{"compound": "(11-20)-oriented Al6Ni3Pt surface", "space_group": "P3m1, no. 156", "system": "6.1 Å film", "method": "SG4", "remark": "doubtful", "electronic DOS in a window of about ±0.2 eV centered on the Fermi energy [states/eV per atom]": 0.496}
{"compound": "Ga4O7Sr", "space_group": "Pmn21, no. 31", "system": "neutral gallium-site vacancy (V_{Ga}) (site 1 of 2), 48-atom cell, from the pure elements", "method": "r2SCAN", "ΔEf [eV]": 8.80}
{"compound": "GaGe2Ir", "space_group": "Cmcm, no. 63", "method": "r2SCAN", "mean atomic volume [Å^3/atom]": 16.5}
{"compound": "RuTe2Zr6", "space_group": "P31m, no. 157", "system": "neutral tellurium self-interstitial (Te_{i}), 27-atom cell", "method": "r2SCAN", "electronic DOS in a window of about ±0.4 eV centered on the Fermi energy [states/eV per atom]": 0.670}
{"compound": "(010)-oriented Pb3S2Se surface", "space_group": "P21/m, no. 11", "system": "12.0 Å film", "method": "GAM", "calculated min. direct gap [eV]": 1.439}
{"compound": "In2NiRh4Zn", "space_group": "P4/mmm, no. 123", "system": "neutral indium antisite on the zinc site (In_{Zn}), 32-atom cell", "method": "PBEsol", "electronic DOS in a window of about ±0.4 eV centered on the Fermi energy [states/eV per atom]": 0.723, "spin polarisation of the electronic states near the Fermi level [%]": -36.33, "net spin magnetization integrated over the cell [Bohr magnetons]": 6.991, "maximum atom-resolved spin moment [Bohr magnetons]": 0.857}
{"compound": "tetragonal perovskite O3SnTi", "method": "PBEsol", "mh* (harmonic average over directions) [m_0]": 0.458}
{"compound": "(311)-oriented Ag surface", "system": "8.6 Å film", "method": "r2SCAN+SOC", "electronic DOS in a window of about ±0.2 eV centered on the Fermi energy [states/eV per atom]": 0.304}
{"compound": "NaO12Sr4Ta3", "space_group": "Im-3m, no. 229", "method": "MACE-MPA-0 (machine-learned potential)", "K0 [GPa]": 129}
{"compound": "Mn2Hg5", "space_group": "P4/mbm", "system": "(100) surface, 9.7 Å film", "method": "HSEsol", "remark": "doubtful: it includes the strain energy of another functional's geometry", "surface energy γ [J/m^2]": 0.65}
{"compound": "(010)-oriented Cs2HPbSb surface", "space_group": "P21/m, no. 11", "system": "13.9 Å film", "method": "r2SCAN+rVV10", "ionization potential [eV]": 2.68}
{"compound": "ordered Cs0.5Na0.5MgSb", "space_group": "P4mm, no. 99", "system": "neutral antimony-site vacancy (V_{Sb}) (site 2 of 2), 24-atom cell", "method": "PBEsol", "calculated maximum gap around the Fermi energy [eV]": 0.440, "calculated highest occupied to lowest unoccupied eigenvalue gap [eV]": 0.000}
{"compound": "(100)-oriented CeIr2Sn2 surface", "space_group": "P4/nmm, no. 129", "system": "6.6 Å film", "method": "PBEsol+SOC", "remark": "doubtful", "surface energy γ [J/m^2]": 1.33}
{"compound": "ordered Si1.5Ge0.5C", "space_group": "P-4m2, no. 115", "system": "neutral interstitial fluorine atom (F_{i}), 48-atom cell", "method": "PBEsol", "electronic DOS in a window of about ±0.4 eV centered on the Fermi energy [states/eV per atom]": 0.172}
{"compound": "HfS2SnTe2", "space_group": "P3m1, no. 156", "method": "LDA", "electronic DOS in a window of about ±0.4 eV centered on the Fermi energy [states/eV per atom]": 0.267}
{"compound": "(11-20)-oriented P2Pt2SrY surface", "space_group": "P-3m1, no. 164", "system": "6.1 Å film", "method": "HSE06", "remark": "doubtful: it includes the strain energy of another functional's geometry", "surface energy γ [J/m^2]": 1.33}
{"compound": "CoHfInRh", "space_group": "I-4m2, no. 119", "system": "copper on the cobalt site (Cu_{Co}), 1 in 8", "method": "PBEsol", "electronic DOS in a window of about ±0.4 eV centered on the Fermi energy [states/eV per atom]": 0.557, "spin polarisation of the electronic states near the Fermi level [%]": 3.01, "net spin magnetization integrated over the cell [Bohr magnetons]": 2.006, "maximum atom-resolved spin moment [Bohr magnetons]": 1.044}
{"compound": "CsY2F7", "space_group": "Cmmm", "system": "neutral F vacancy (site 2 of 3), 40-atom cell", "method": "HSE06", "calculated maximum gap around the Fermi energy [eV]": 5.759, "calculated highest occupied to lowest unoccupied eigenvalue gap [eV]": 1.550, "net spin magnetization integrated over the cell [Bohr magnetons]": 1, "maximum atom-resolved spin moment [Bohr magnetons]": 0.051}
{"compound": "Ba2SiTe4", "space_group": "P21/m, no. 11", "system": "strontium on the barium site (Sr_{Ba}) (site 2 of 2), 1 in 8", "method": "LDA", "substitution energy [eV]": 0.46}
{"compound": "L12 GeNi3", "space_group": "Pm-3m, no. 221", "method": "r2SCAN", "electronic DOS in a window of about ±0.4 eV centered on the Fermi energy [states/eV per atom]": 0.649, "G_Hill [GPa]": 97.17, "E_Hill [GPa]": 253.1, "C11 [GPa]": 308.1, "C12 [GPa]": 166.1, "C44 [GPa]": 119.8, "expt.": "C11 = 263 GPa (single crystal), C12 = 143 GPa (single crystal), C44 = 103 GPa (single crystal)"}
{"compound": "(110)-oriented CoGeMgRu surface", "space_group": "F-43m, no. 216", "system": "14.6 Å film", "method": "PBEsol", "calculated band gap Eg [eV]": 0.00}
{"compound": "Cu4Ge2Mn3", "space_group": "P-62m, no. 189", "method": "PBEsol", "mean atomic volume [Å^3/atom]": 12.4}
{"compound": "BiPt9Sc2", "space_group": "P4/mmm, no. 123", "system": "cobalt on the platinum site (Co_{Pt}) (site 3 of 4), 1 in 18", "method": "PBEsol", "a-axis lattice constant [Å]": 3.977, "cell parameter along the c axis [Å]": 12.07, "average nearest-neighbor distance at the 12-coordinate dopant site [Å]": 2.762, "relative change in mean atomic volume [%]": -0.835}
{"compound": "(110)-oriented Ag4Au surface", "space_group": "I4/m, no. 87", "system": "9.1 Å film", "method": "HSE06", "remark": "doubtful: it includes the strain energy of another functional's geometry", "surface energy γ [J/m^2]": 0.92}